kesterite copper zinc tin selenide in #82, +1.5% shear strain between [110] and [001] by r²SCAN (remark: without LO-TO splitting) -> top zone-centre optical mode 226 cm⁻¹; vs measured: unstrained Cu2ZnSnSe4 (I-4): highest zone-centre phonon 236 cm⁻¹ (powder, Raman)
hexagonal Zr4InN2S in #187 by GGA-PBEsol (remark: without LO-TO splitting) -> top zone-centre optical mode 533 cm⁻¹
hexagonal ordered In0.25Al0.75Se in #186, on the lattice of InAl3Te4 by r²SCAN+D3(BJ) -> calculated band gap 0.84 eV
monoclinic OsAsSe in #14 by optB88-vdW -> calculated band gap 0.95 eV
orthorhombic AtBr3 in #36 by TASK -> calculated lowest direct bandgap 1.571 eV
monoclinic Hf2TiTe3H6 in #8 by SCAN (remark: doubtful: the gap is so narrow that the bands may be crossed or inverted) -> calculated band gap 0.10 eV
monoclinic Sr4BeCdP2As2 in #6 by optB88-vdW -> orientationally averaged effective hole mass (harmonic average) 0.169 m₀
orthorhombic Ag2GeTe3 in #44 by PET-OMat-S (machine-learned potential) -> heat of formation -0.09 eV/atom
orthorhombic SrScAlTeSe3 in #39 by r²SCAN -> crystal density 4.162 g/cm^3, mean nearest-neighbor separation 2.579 angstrom, length of lattice vector a 6.745 angstrom, lattice constant b 11.36 angstrom, c 10.92 angstrom, average of the 4 shortest interatomic distances from the Sc site 2.654 angstrom
orthorhombic ordered Mg0.5Zn0.5S0.75Se0.25 in #35 by HSE06 -> heat of formation -1.22 eV/atom
tetragonal ordered In0.25Ga0.75P0.5Sb0.5 in #115, on the lattice of InGa3P2As2 by LDA (remark: doubtful: the gap is so narrow that the bands may be crossed or inverted) -> calculated band gap 0.03 eV
rhombohedral RhCo4 intermetallic in #166 by PET-OMat-S (machine-learned potential) (remark: without LO-TO splitting) -> top zone-centre optical mode 260 cm⁻¹
monoclinic barium magnesium tin nitride BaMg3SnN4 in #8 by r²SCAN -> crystal density 4.843 g/cm^3, mean nearest-neighbor separation 2.152 angstrom, length of lattice vector a 12.19 angstrom, lattice constant b 3.524 angstrom, c 8.620 angstrom, angle between the a and c axes of the conventional cell 134.5 deg
Zr2PdSb3 in P-4m2, -1.5% biaxial strain in the (001) plane by r²SCAN (remark: without LO-TO splitting) -> top zone-centre optical mode 198 cm⁻¹
triclinic Hf3Se3S2Te in #1 by r²SCAN+rVV10 (remark: without LO-TO splitting) -> top zone-centre optical mode 305 cm⁻¹
triclinic ordered Ga0.2Sc0.6Al0.2N in #1 by LDA (remark: doubtful: it includes the strain energy of another functional's geometry) -> heat of formation -1.58 eV/atom
orthorhombic barium magnesium oxide BaMg2O3 in #71, -0.75% biaxial strain in the (010) plane by GGA-PBEsol -> energy difference ΔE with respect to the unstrained lattice 1.001 meV atom⁻¹, average in-plane stress (σ_xx + σ_yy)/2 (tensile > 0) -1.567 GPa
orthorhombic Au6AgPd intermetallic in #65, on the lattice of Au6LiAg by r²SCAN -> minimum optical phonon frequency ω_min at the Γ point (imaginary modes negative) 56.52 cm⁻¹
hexagonal sodium silver lithium antimonide NaAgLiSb in #186 by SCAN -> calculated band gap 0.00 eV
cubic lanthanum palladium antimonide LaPdSb in #216 by GGA-PBEsol -> elastic stiffness coefficient c44 30.31 GPa, ν_H 0.316, polycrystalline longitudinal sound velocity 4.151 km/s, polycrystalline transverse sound velocity 2.154 km/s, θ_D^el 243.6 K
AgSnSeF in P4/nmm by r²SCAN -> V/N 19.5 Å^3/atom
cubic BTaO4 in #216 by HSE06 -> calculated lowest direct bandgap 6.436 eV
CaAg2Ga3 in P6/mmm by BEEF-vdW -> DOS near E_F (about ±0.2 eV) 0.310 states/eV per atom
tetragonal lanthanum tantalum germanide LaTa2Ge2 in #139 by r²SCAN -> ρλ product along [001] 59.20 10⁻¹⁶ Ω m²
tetragonal Cu2ZnGeTe4 in #121, -3% uniaxial strain along [110] by MACE-MPA-0 (machine-learned potential) (remark: without LO-TO splitting) -> top zone-centre optical mode 202 cm⁻¹
ZnAlBO4 in I-4, -0.8% biaxial strain in the (001) plane by LDA -> energy difference ΔE with respect to the unstrained lattice 0.719 meV atom⁻¹, average in-plane stress (σ_xx + σ_yy)/2 (tensile > 0) -1.462 GPa
trigonal Eu2O2Se in #164, -1% uniaxial strain along [11-20] by HSE06 -> maximum atom-resolved spin moment 5.972 μB, energy difference ΔE with respect to the unstrained lattice 0.808 meV atom⁻¹, axial stress under uniaxial loading (tensile positive) -1.442 GPa
tetragonal ordered AlP0.2Sb0.8 in #82, -2.4% biaxial strain in the (001) plane by GGA-PBEsol -> energy difference ΔE with respect to the unstrained lattice 9.127 meV atom⁻¹, average in-plane stress (σ_xx + σ_yy)/2 (tensile > 0) -2.273 GPa
hexagonal strontium platinum antimonide SrPtSb in #187 by LDA -> V/N 25.3 Å^3/atom
monoclinic titanium tin selenide TiSn2Se6 in #12 by optB88-vdW -> DOS near E_F (about ±0.2 eV) 0.326 states/eV per atom
orthorhombic cesium rubidium magnesium bromide CsRb2MgBr5 in #71, -1.5% biaxial strain in the (100) plane by PET-MAD-S 1.6+D3(BJ) (machine-learned potential) -> V/N 35.5 Å^3/atom
monoclinic W3Ge5As in #5 by r²SCAN+SOC -> heat of formation 0.32 eV/atom